Computed values

Sn3CuO4 [P4mm, tetragonal] (+1% biaxial strain in the (001) plane) was studied in vdW-DF-cx, where its V/N equals 16.5 Å³/atom. Within CHGNet 0.3.0 (machine-learned potential), MoTa4C5 [R-3m, rhombohedral] is found to have a V/N of 11.1 Å³/atom. Within rigid-ion Morse (force field), scheelite ZrGeO4 (+1.5% uniaxial strain along [001]) is found to have a V/N of 10.6 Å³/atom. When unstrained ZrGeO4 (I41/a) is measured, the volume is 10.41 Å³/atom (diffraction). Within PET-OMat-S (machine-learned potential), TaNbV2N4 [Pmm2] is found to have a V/N of 9.9 Å³/atom. Within GGA-PBEsol, NbVO4 [Pmma, orthorhombic] (spins alternating (010) planes) is found to have a V/N of 16.8 Å³/atom. AuBiTe2 [P3m1] was studied in GGA-PBE, where its V/N equals 37.5 Å³/atom. Within GGA-PBEsol, RhAuPb4 [I422] is found to have a V/N of 23.3 Å³/atom. Pt3IrGe2Si2 [Pm, monoclinic] (+3% biaxial strain in the (001) plane) was studied in GGA-PBE, where its V/N equals 16.3 Å³/atom. Within GGA-PBE, hexagonal close-packed Mg (+2% biaxial strain in the (0001) plane) is found to have a V/N of 23.5 Å³/atom. In experiments on unstrained Mg (P63/mmc), the volume is 23.24 Å³/atom (diffraction). Within rev-vdW-DF2, InB2N2P [P3m1] is found to have a V/N of 10.3 Å³/atom. ordered Hf0.5Ti0.5O2 [Pc, monoclinic] (-1.5% uniaxial strain along [001]) was studied in GGA-PBEsol, where its V/N equals 10.5 Å³/atom. Within r²SCAN+rVV10, tungstenite (WS2) [P6_3/mmc, hexagonal] is found to have a V/N of 18.1 Å³/atom. Experimentally, it has a volume of 17.68 Å³/atom (diffraction). Hf5Li [P-62m, hexagonal] was studied in GGA-PBEsol, where its V/N equals 20.7 Å³/atom. PbBr2 [Cmce, orthorhombic] was studied in DFT-LDA, where its V/N equals 33.0 Å³/atom. As measured, PbBr2 (Pnma) has a volume of 30.34 Å³/atom (diffraction). HgCaCl3 [R3c, rhombohedral] was studied in PET-MAD-S 1.6 (machine-learned potential), where its V/N equals 28.5 Å³/atom. Within rigid-ion Morse (force field), ordered Si0.5Ge0.5O2 [I4_1md, tetragonal] (+1% uniaxial strain along [001]) is found to have a V/N of 8.9 Å³/atom.